Simulation summary

rhombohedral LaAlO3 (R-3c) (temperature: 300) was studied in DFT (PBEsol), where its maximum directional κ_lat at T = 300 K from the phonon BTE with PBEsol force constants equals 9.07 W/(m·K), its orientation-averaged κ_ph at 300 K with all elements monoisotopic, from PBEsol Boltzmann transport equals 7.72 W/(m·K), its four-phonon scattering fraction for heat-carrying phonons at 300 K (BTE, PBEsol) equals 10.0 %, its mean free path at which the normalised cumulative κ_ph reaches 0.5 at 300 K in PBEsol BTE calculations equals 3.3 nm, its PBEsol lattice thermal conductivity κ_a at T = 300 K from the Peierls–Boltzmann equation equals 7.03 W/(m·K) and its κ_ph,b (300 K, PBEsol BTE) equals 7.03 W/(m·K). As measured, it has a thermal conductivity of 11.5 W/(m K) (295 K, dc heated bar).

Within DFT (PBEsol), rhombohedral holmium oxide fluoride (temperature: 300) is found to have a maximum directional κ_lat at T = 300 K from the phonon BTE with PBEsol force constants of 6.79 W/(m·K), an orientation-averaged κ_ph at 300 K with all elements monoisotopic, from PBEsol Boltzmann transport of 6.01 W/(m·K), a four-phonon scattering fraction for heat-carrying phonons at 300 K (BTE, PBEsol) of 6.0 %, a mean free path at which the normalised cumulative κ_ph reaches 0.5 at 300 K in PBEsol BTE calculations of 21.5 nm, a PBEsol lattice thermal conductivity κ_a at T = 300 K from the Peierls–Boltzmann equation of 6.79 W/(m·K) and a κ_ph,b (300 K, PBEsol BTE) of 6.79 W/(m·K).

GaAlSb2 (R3m) (temperature: 300) was studied in DFT (PBEsol), where its maximum directional κ_lat at T = 300 K from the phonon BTE with PBEsol force constants equals 32.55 W/(m·K), its orientation-averaged κ_ph at 300 K with all elements monoisotopic, from PBEsol Boltzmann transport equals 32.32 W/(m·K), its four-phonon scattering fraction for heat-carrying phonons at 300 K (BTE, PBEsol) equals 23.8 %, its mean free path at which the normalised cumulative κ_ph reaches 0.5 at 300 K in PBEsol BTE calculations equals 766.2 nm, its PBEsol lattice thermal conductivity κ_a at T = 300 K from the Peierls–Boltzmann equation equals 32.55 W/(m·K) and its κ_ph,b (300 K, PBEsol BTE) equals 32.55 W/(m·K).

Within DFT (PBEsol), wolframite-type magnesium molybdate (temperature: 300, grain: 20) is found to have a maximum directional κ_lat at T = 300 K from the phonon BTE with PBEsol force constants of 8.70 W/(m·K), an orientation-averaged κ_ph at 300 K with all elements monoisotopic, from PBEsol Boltzmann transport of 6.21 W/(m·K), a four-phonon scattering fraction for heat-carrying phonons at 300 K (BTE, PBEsol) of 6.0 %, a mean free path at which the normalised cumulative κ_ph reaches 0.5 at 300 K in PBEsol BTE calculations of 15.7 nm, a PBEsol lattice thermal conductivity κ_a at T = 300 K from the Peierls–Boltzmann equation of 5.70 W/(m·K) and a κ_ph,b (300 K, PBEsol BTE) of 3.99 W/(m·K).

Within DFT (PBEsol), Pd2TlSe3 (P-3m1) (temperature: 300) (remark: without scattering by electrons) is found to have a maximum directional κ_lat at T = 300 K from the phonon BTE with PBEsol force constants of 1.96 W/(m·K), an orientation-averaged κ_ph at 300 K with all elements monoisotopic, from PBEsol Boltzmann transport of 1.57 W/(m·K), a PBEsol lattice thermal conductivity κ_a at T = 300 K from the Peierls–Boltzmann equation of 1.96 W/(m·K), a κ_ph,b (300 K, PBEsol BTE) of 1.96 W/(m·K) and a κ_lat,c (300 K, BTE, PBEsol) of 0.70 W/(m·K).

chalcopyrite zinc silicon diarsenide (temperature: 300, grain: 20) was studied in DFT (PBEsol), where its maximum directional κ_lat at T = 300 K from the phonon BTE with PBEsol force constants equals 20.12 W/(m·K), its orientation-averaged κ_ph at 300 K with all elements monoisotopic, from PBEsol Boltzmann transport equals 19.88 W/(m·K), its four-phonon scattering fraction for heat-carrying phonons at 300 K (BTE, PBEsol) equals 12.3 %, its mean free path at which the normalised cumulative κ_ph reaches 0.5 at 300 K in PBEsol BTE calculations equals 278.7 nm, its PBEsol lattice thermal conductivity κ_a at T = 300 K from the Peierls–Boltzmann equation equals 20.12 W/(m·K) and its κ_ph,b (300 K, PBEsol BTE) equals 20.12 W/(m·K). Experiment gives it a thermal conductivity of 14 W/(m K) (298 K).

Ni2GeO4 (nickel orthogermanate) (Fd-3m) (temperature: 300, grain: 50) was studied in DFT (PBEsol) (remark: without scattering by spins), where its maximum directional κ_lat at T = 300 K from the phonon BTE with PBEsol force constants equals 31.29 W/(m·K), its orientation-averaged κ_ph at 300 K with all elements monoisotopic, from PBEsol Boltzmann transport equals 32.20 W/(m·K), its PBEsol lattice thermal conductivity κ_a at T = 300 K from the Peierls–Boltzmann equation equals 31.29 W/(m·K), its κ_ph,b (300 K, PBEsol BTE) equals 31.29 W/(m·K) and its κ_lat,c (300 K, BTE, PBEsol) equals 31.29 W/(m·K).

Within DFT (PBEsol), wurtzite cadmium monosulfide (P63mc) (temperature: 300) is found to have a maximum directional κ_lat at T = 300 K from the phonon BTE with PBEsol force constants of 13.52 W/(m·K), an orientation-averaged κ_ph at 300 K with all elements monoisotopic, from PBEsol Boltzmann transport of 13.25 W/(m·K), a four-phonon scattering fraction for heat-carrying phonons at 300 K (BTE, PBEsol) of 37.4 %, a mean free path at which the normalised cumulative κ_ph reaches 0.5 at 300 K in PBEsol BTE calculations of 140.9 nm, a PBEsol lattice thermal conductivity κ_a at T = 300 K from the Peierls–Boltzmann equation of 12.31 W/(m·K) and a κ_ph,b (300 K, PBEsol BTE) of 12.31 W/(m·K). In the lab, it shows a thermal conductivity of 14 W/(m K) (greenockite, in the basal plane).

chalcopyrite copper gallium ditelluride (I-42d) (temperature: 300) was studied in DFT (PBEsol), where its maximum directional κ_lat at T = 300 K from the phonon BTE with PBEsol force constants equals 12.93 W/(m·K), its orientation-averaged κ_ph at 300 K with all elements monoisotopic, from PBEsol Boltzmann transport equals 13.21 W/(m·K), its four-phonon scattering fraction for heat-carrying phonons at 300 K (BTE, PBEsol) equals 17.2 %, its mean free path at which the normalised cumulative κ_ph reaches 0.5 at 300 K in PBEsol BTE calculations equals 186.3 nm, its PBEsol lattice thermal conductivity κ_a at T = 300 K from the Peierls–Boltzmann equation equals 12.93 W/(m·K) and its κ_ph,b (300 K, PBEsol BTE) equals 12.93 W/(m·K). In experiments on it, the thermal conductivity is 0.064 W/(cm K) (chalcopyrite).

Within DFT (PBEsol), PdCuS2 (Pmna) (temperature: 300) (remark: without scattering by electrons; metallic, and in good metals electrons carry most of the heat; the lattice part leaves out scattering by electrons, so may be too high) is found to have a maximum directional κ_lat at T = 300 K from the phonon BTE with PBEsol force constants of 16.35 W/(m·K), an orientation-averaged κ_ph at 300 K with all elements monoisotopic, from PBEsol Boltzmann transport of 14.00 W/(m·K), a PBEsol lattice thermal conductivity κ_a at T = 300 K from the Peierls–Boltzmann equation of 11.73 W/(m·K), a κ_ph,b (300 K, PBEsol BTE) of 13.03 W/(m·K) and a κ_lat,c (300 K, BTE, PBEsol) of 16.35 W/(m·K).

Within DFT (PBEsol), tetragonal strontium molybdate(VI) (temperature: 300, grain: 20) is found to have a maximum directional κ_lat at T = 300 K from the phonon BTE with PBEsol force constants of 3.20 W/(m·K), an orientation-averaged κ_ph at 300 K with all elements monoisotopic, from PBEsol Boltzmann transport of 3.11 W/(m·K), a four-phonon scattering fraction for heat-carrying phonons at 300 K (BTE, PBEsol) of 8.1 %, a mean free path at which the normalised cumulative κ_ph reaches 0.5 at 300 K in PBEsol BTE calculations of 13.8 nm, a PBEsol lattice thermal conductivity κ_a at T = 300 K from the Peierls–Boltzmann equation of 3.20 W/(m·K) and a κ_ph,b (300 K, PBEsol BTE) of 3.20 W/(m·K). Experiment gives it a thermal conductivity of 4.2 W/(m K) (in the basal plane, 300 K).

Within DFT (PBEsol), α-trisilicon tetranitride (temperature: 300) is found to have a maximum directional κ_lat at T = 300 K from the phonon BTE with PBEsol force constants of 142.81 W/(m·K), an orientation-averaged κ_ph at 300 K with all elements monoisotopic, from PBEsol Boltzmann transport of 122.40 W/(m·K), a four-phonon scattering fraction for heat-carrying phonons at 300 K (BTE, PBEsol) of 1.8 %, a mean free path at which the normalised cumulative κ_ph reaches 0.5 at 300 K in PBEsol BTE calculations of 535.2 nm, a PBEsol lattice thermal conductivity κ_a at T = 300 K from the Peierls–Boltzmann equation of 108.28 W/(m·K) and a κ_ph,b (300 K, PBEsol BTE) of 108.28 W/(m·K). When it is measured, the thermal conductivity is 59 W/(m K) (300 K).

Within DFT (PBEsol), chalcopyrite copper aluminium disulphide (temperature: 300) is found to have a maximum directional κ_lat at T = 300 K from the phonon BTE with PBEsol force constants of 8.44 W/(m·K), an orientation-averaged κ_ph at 300 K with all elements monoisotopic, from PBEsol Boltzmann transport of 8.19 W/(m·K), a four-phonon scattering fraction for heat-carrying phonons at 300 K (BTE, PBEsol) of 14.2 %, a mean free path at which the normalised cumulative κ_ph reaches 0.5 at 300 K in PBEsol BTE calculations of 288.2 nm, a PBEsol lattice thermal conductivity κ_a at T = 300 K from the Peierls–Boltzmann equation of 8.02 W/(m·K) and a κ_ph,b (300 K, PBEsol BTE) of 8.02 W/(m·K).

langasite-type HfGa5La3O14 (temperature: 300) was studied in DFT (PBEsol), where its maximum directional κ_lat at T = 300 K from the phonon BTE with PBEsol force constants equals 1.46 W/(m·K), its orientation-averaged κ_ph at 300 K with all elements monoisotopic, from PBEsol Boltzmann transport equals 1.22 W/(m·K), its four-phonon scattering fraction for heat-carrying phonons at 300 K (BTE, PBEsol) equals 19.3 %, its mean free path at which the normalised cumulative κ_ph reaches 0.5 at 300 K in PBEsol BTE calculations equals 4.5 nm, its PBEsol lattice thermal conductivity κ_a at T = 300 K from the Peierls–Boltzmann equation equals 1.09 W/(m·K) and its κ_ph,b (300 K, PBEsol BTE) equals 1.09 W/(m·K).

AlCuTeSe (Cc) (temperature: 300) was studied in DFT (PBEsol), where its maximum directional κ_lat at T = 300 K from the phonon BTE with PBEsol force constants equals 7.88 W/(m·K), its orientation-averaged κ_ph at 300 K with all elements monoisotopic, from PBEsol Boltzmann transport equals 7.50 W/(m·K), its four-phonon scattering fraction for heat-carrying phonons at 300 K (BTE, PBEsol) equals 16.0 %, its mean free path at which the normalised cumulative κ_ph reaches 0.5 at 300 K in PBEsol BTE calculations equals 145.4 nm, its PBEsol lattice thermal conductivity κ_a at T = 300 K from the Peierls–Boltzmann equation equals 7.43 W/(m·K) and its κ_ph,b (300 K, PBEsol BTE) equals 6.95 W/(m·K).

CaNb2O6 (Pbcn) (temperature: 300) was studied in DFT (PBEsol), where its maximum directional κ_lat at T = 300 K from the phonon BTE with PBEsol force constants equals 5.04 W/(m·K), its orientation-averaged κ_ph at 300 K with all elements monoisotopic, from PBEsol Boltzmann transport equals 3.53 W/(m·K), its four-phonon scattering fraction for heat-carrying phonons at 300 K (BTE, PBEsol) equals 7.1 %, its mean free path at which the normalised cumulative κ_ph reaches 0.5 at 300 K in PBEsol BTE calculations equals 16.6 nm, its PBEsol lattice thermal conductivity κ_a at T = 300 K from the Peierls–Boltzmann equation equals 2.74 W/(m·K) and its κ_ph,b (300 K, PBEsol BTE) equals 2.67 W/(m·K).

Within DFT (PBEsol), ZnAg2GeTe4 (I-4) (temperature: 300) (remark: without scattering by electrons) is found to have a maximum directional κ_lat at T = 300 K from the phonon BTE with PBEsol force constants of 2.05 W/(m·K), an orientation-averaged κ_ph at 300 K with all elements monoisotopic, from PBEsol Boltzmann transport of 2.04 W/(m·K), a PBEsol lattice thermal conductivity κ_a at T = 300 K from the Peierls–Boltzmann equation of 2.05 W/(m·K), a κ_ph,b (300 K, PBEsol BTE) of 2.05 W/(m·K) and a κ_lat,c (300 K, BTE, PBEsol) of 2.00 W/(m·K).

clinopyroxene magnesium metagermanate (temperature: 300) was studied in DFT (PBEsol), where its maximum directional κ_lat at T = 300 K from the phonon BTE with PBEsol force constants equals 15.88 W/(m·K), its orientation-averaged κ_ph at 300 K with all elements monoisotopic, from PBEsol Boltzmann transport equals 11.49 W/(m·K), its four-phonon scattering fraction for heat-carrying phonons at 300 K (BTE, PBEsol) equals 3.9 %, its mean free path at which the normalised cumulative κ_ph reaches 0.5 at 300 K in PBEsol BTE calculations equals 68.4 nm, its PBEsol lattice thermal conductivity κ_a at T = 300 K from the Peierls–Boltzmann equation equals 9.50 W/(m·K) and its κ_ph,b (300 K, PBEsol BTE) equals 8.70 W/(m·K).